Computed values

[r²SCAN] As4 Cu2 Sr3 Zn2 [P-3m1]: a = 4.236 Å, unit cell dimension c = 15.82 Å
[r²SCAN] Ge3 Ir1 Mn2 Sc3 [Amm2]: a = 3.983 Å, cell length b = 11.68 Å, unit cell dimension c = 6.591 Å, density = 7.093 g cm⁻³, mean NN distance = 2.634 Å, average distance between Ge and its 9 nearest neighbours = 2.709 Å
[r²SCAN] ScSbTe [I4/mmm], Cl substituting for Te, 1 in 10: a = 4.181 Å, unit cell dimension c = 17.58 Å, mean dopant–neighbour distance over the 5 closest atoms = 3.132 Å, relative change in volume per atom = -0.684 %
[r²SCAN] N2 Zr5 [P-1], Ti on the Zr site (site 2 of 3), 1 out of 20: a = 5.480 Å, cell length b = 6.238 Å, unit cell dimension c = 7.735 Å, mean dopant–neighbour distance over the 2 closest atoms = 2.131 Å, relative change in volume per atom = -1.056 %
[HSE06] K2NiF4-type Ca2SiO4, Zr on the Ca site, 1 out of 10: a = 3.543 Å, unit cell dimension c = 11.75 Å, mean dopant–neighbour distance over the 9 closest atoms = 2.490 Å, relative change in volume per atom = -0.306 %
[r²SCAN] Al1 Co5 Nb1 Pt1 [Amm2]: a = 4.163 Å, cell length b = 5.514 Å, unit cell dimension c = 8.706 Å, density = 10.13 g cm⁻³, mean NN distance = 2.465 Å, average distance between Nb and its 12 nearest neighbours = 2.636 Å
[r²SCAN] Ag2W2O7 [P-1], Co substituting for Ag (site 1 of 2), 1 in 8: a = 6.052 Å, cell length b = 7.008 Å, unit cell dimension c = 7.509 Å, mean dopant–neighbour distance over the 3 closest atoms = 2.005 Å, relative change in volume per atom = -1.809 %
[PBEsol] rocksalt TiC [Fm-3m], Cr on the Ti site, 6.25% Cr-doped: a = 4.275 Å, mean dopant–neighbour distance over the 6 closest atoms = 2.096 Å, relative change in volume per atom = -1.263 %
[PBEsol] Au2 Cu1 Te4 [C2/m]: a = 12.86 Å, cell length b = 4.240 Å, unit cell dimension c = 7.372 Å
[r²SCAN] Ba2 Ga7 Mg1 [P-4m2]: a = 4.549 Å, unit cell dimension c = 11.09 Å
[HSE06] GaBN2 [P3m1]: a = 2.876 Å, unit cell dimension c = 4.767 Å, density = 5.278 g cm⁻³, mean NN distance = 1.649 Å, minimum atomic pair distance r_min = 1.502 Å
[r²SCAN] Ca2 Pd1 Zn7 [C222], Sr on the Ca site, 1 out of 6: a = 5.817 Å, cell length b = 5.895 Å, unit cell dimension c = 10.88 Å, mean dopant–neighbour distance over the 16 closest atoms = 3.337 Å, relative change in volume per atom = 1.407 %
[r²SCAN] L12 TiPt3 [Pm-3m], Au substituting for Ti, 11.1% Au: a = 3.927 Å, mean dopant–neighbour distance over the 12 closest atoms = 2.845 Å, relative change in volume per atom = 0.440 %
[r²SCAN] I1 O3 Tl1 [R3m]: a = 6.310 Å, unit cell dimension c = 8.068 Å; vs measured: a = 6.344, c = 7.925 Å (298 K, X-ray powder diffraction)
[r²SCAN] SrSi2-type BaSi2, Nb on the Si site, 1 out of 16: a = 6.789 Å, mean dopant–neighbour distance over the 3 closest atoms = 2.555 Å, relative change in volume per atom = 2.349 %
[r²SCAN] Ir1 Mo2 Rh1 [Pmm2]: a = 2.747 Å, cell length b = 4.419 Å, unit cell dimension c = 4.814 Å
[r²SCAN] Hf1 Pt2 S3 Se3, Te on the S site (site 2 of 3) in a sheet, 1 out of 9: a = 3.674 Å, cell length b = 18.41 Å, thickness d from the bottommost to the topmost atom = 3.295 Å, mean dopant–neighbour distance over the 3 closest atoms = 2.628 Å, relative variation of the area per atom = 1.139 %
[r²SCAN] Hf1 Mg2 N4 Ti1 [P2/m], Ta on the Hf site, 1 out of 4: a = 5.349 Å, cell length b = 3.085 Å, unit cell dimension c = 5.332 Å, mean dopant–neighbour distance over the 6 closest atoms = 2.113 Å, relative change in volume per atom = -0.905 %
[r²SCAN] Ni5 Pt3 [C2/m], Fe on the Ni site (next to 9 Ni and 3 Pt), 1 out of 15: a = 11.16 Å, cell length b = 2.656 Å, unit cell dimension c = 8.773 Å, mean dopant–neighbour distance over the 12 closest atoms = 2.570 Å, relative change in volume per atom = 0.228 %
[PBEsol] C1 Zr2, (001)-oriented film, film thickness ~9 Å: a = 6.598 Å, mean NN distance = 2.249 Å, thickness d from the bottommost to the topmost atom = 7.040 Å
[r²SCAN] Mg2Zn6S7Se [Pm], P substituting for S (site 1 of 7), 1 in 14: a = 6.674 Å, cell length b = 3.880 Å, unit cell dimension c = 12.82 Å, mean dopant–neighbour distance over the 4 closest atoms = 2.381 Å, relative change in volume per atom = 0.183 %
[r²SCAN] Cs1 F5 Pd2 [C2/c]: a = 10.14 Å, cell length b = 11.19 Å, unit cell dimension c = 6.202 Å
[PBEsol] Fe5 Ga2 Mn5 [C2/m], Mo on the Fe site (next to 3 Fe, 3 Ga and 6 Mn), 6.67% Mo-doped (remark: doubtful): a = 10.74 Å, cell length b = 3.568 Å, unit cell dimension c = 7.884 Å, mean dopant–neighbour distance over the 12 closest atoms = 2.574 Å, relative change in volume per atom = 1.205 %
[r²SCAN] Co2 Ge3 O8 [C2/m]: a = 9.757 Å, cell length b = 5.730 Å, unit cell dimension c = 4.905 Å
[PBEsol] Co8 Fe1 Ni1 [Pm], Al on the Fe site, 1 out of 4: a = 2.460 Å, cell length b = 3.985 Å, unit cell dimension c = 10.75 Å, mean dopant–neighbour distance over the 12 closest atoms = 2.488 Å, relative change in volume per atom = 0.356 %
[r²SCAN] WC-type NbN [P-6m2], Sc substituting for Nb, 1 in 18: a = 2.959 Å, unit cell dimension c = 2.868 Å, mean dopant–neighbour distance over the 6 closest atoms = 2.266 Å, relative change in volume per atom = 0.122 %
[HSE06+D3] WMoS2Se2 [P-6m2]: a = 3.200 Å, unit cell dimension c = 25.64 Å
[r²SCAN] As1 Ga2 Ti6 [P-62m], Li on the Ga site, 25% Li-doped: a = 7.101 Å, unit cell dimension c = 3.374 Å, mean dopant–neighbour distance over the 9 closest atoms = 2.734 Å, relative change in volume per atom = 0.004 %
[HSE06] O9 Sc4 Y2 [Cm]: a = 13.52 Å, cell length b = 3.279 Å, unit cell dimension c = 8.166 Å
[r²SCAN] In1 N6 Sc3 Y2 [C2], As on the N site (site 1 of 3), 1 out of 18: a = 5.798 Å, cell length b = 10.07 Å, unit cell dimension c = 5.770 Å, mean dopant–neighbour distance over the 6 closest atoms = 2.548 Å, relative change in volume per atom = 4.470 %
[r²SCAN] Rb2 Se2 Te1 [Cc]: a = 8.010 Å, cell length b = 11.09 Å, unit cell dimension c = 8.091 Å
[r²SCAN] As1 Cu1 Te3 [P21], S on the As site, 1 out of 8: a = 4.152 Å, cell length b = 7.448 Å, unit cell dimension c = 9.808 Å, mean dopant–neighbour distance over the 6 closest atoms = 3.221 Å, relative change in volume per atom = 4.022 %